At the PBE+D3(BJ) level, rock-salt zinc sulfide [Fm-3m] shows a calculated band gap Eg of 0.00 eV. When ZnS (phase not stated) is measured, the band gap is 3.6 eV (bulk).
At the DFT-LDA level, tetragonal BaTiO3 [P4mm] shows a ΔEf of -3.48 eV/atom. In experiments on it, the formation enthalpy is -1659.8 kJ/mol, or -3.4405 eV/atom (298 K).
According to PET-OMAD-S (machine-learned potential), HfTiRuN3 [P3m1] has a G_Hill of 153.7 GPa, a polycrystalline Young's modulus (Hill) of 385.1 GPa, a single-crystal elastic constant C11 of 499.6 GPa, a single-crystal elastic constant C12 of 162.0 GPa, a single-crystal elastic constant C13 of 163.4 GPa and a single-crystal elastic constant C33 of 378.9 GPa.
At the PBE+U level, VFe2O5 [Cmcm] shows a net magnetic moment μ of 0.00 μ_B/atom.
At the PBE+D3(BJ) level, GePtS2Se2 [P3m1] shows a density of states within about 0.4 eV of the Fermi energy of 0.184 states/eV per atom.
At the r²SCAN level, YTaFe4 [P-6m2] (spins ferromagnetic) shows a density of states within about 0.4 eV of the Fermi energy of 0.598 states/eV per atom, a spin polarization P close to the Fermi level of -2.94 % and a maximum site-projected spin moment of 2.520 μ_B.
At the GGA-PBEsol level, CaMg2PBi [P3m1] (+1.2% biaxial strain in the (11-20) plane) shows a min. optical phonon freq. at Γ (imag. as negative) of 99.50 cm⁻¹.
According to GGA-PBEsol, InCu2YO4 [P-3m1] (remark: doubtful) has a hole effective mass (harmonic mean over directions) of 3.474 m_e.
According to GGA-PBEsol, TiSi3O8 [R3m] (-1.5% uniaxial strain along [1-100]) has a hole effective mass (harmonic mean over directions) of 1.443 m_e, a strain energy of 1.469 meV atom⁻¹ and a uniaxial stress σ (positive in tension) of -1.609 GPa.
At the r²SCAN level, bcc chromium shows a volume per atom of 11.2 Å³/atom. When it is measured, the volume is 11.99 Å³/atom (diffraction).
At the WC level, CuAu-ordered In0.5Ga0.5Sb (remark: doubtful) shows a single-crystal elastic constant C44 of 28.77 GPa, an isotropic Poisson ratio (VRH) of 0.311, a Vickers hardness (empirical model) of 3.019 GPa, a vL (polycrystal) of 3.629 km s⁻¹, a polycrystalline shear wave velocity of 1.901 km s⁻¹ and a θD^el of 199.2 K.
According to optB88-vdW, NaYZr2O6 [Fm-3m] (remark: doubtful: it includes the strain energy of another functional's geometry) has a relative total energy (Amm2 phase taken as zero) of 179.4 meV atom⁻¹.
At the GGA-PBEsol level, Ni3Pt2Fe3 [Pmmm] shows a density of states within about 0.2 eV of the Fermi energy of 0.713 states/eV per atom, a spin polarization P close to the Fermi level of -41.89 % and a maximum site-projected spin moment of 2.846 μ_B.
According to PBE+rVV10L, AlIr [R-3m] has a density of states within about 0.2 eV of the Fermi energy of 0.538 states/eV per atom and an average Fermi velocity of 6.765 10⁵ m/s.
At the HSE06@PBE level, AlLiNa2H6 [Fm-3m] (-2% uniaxial strain along [110]) shows a calculated min. direct gap of 3.866 eV.
At the PBE0 level, beta-tin nitride (+2% uniaxial strain along [0001]) shows a calculated min. direct gap of 2.049 eV. When unstrained Sn3N4 (γ, spinel, Fd-3m) is measured, the band gap is 1.55 eV.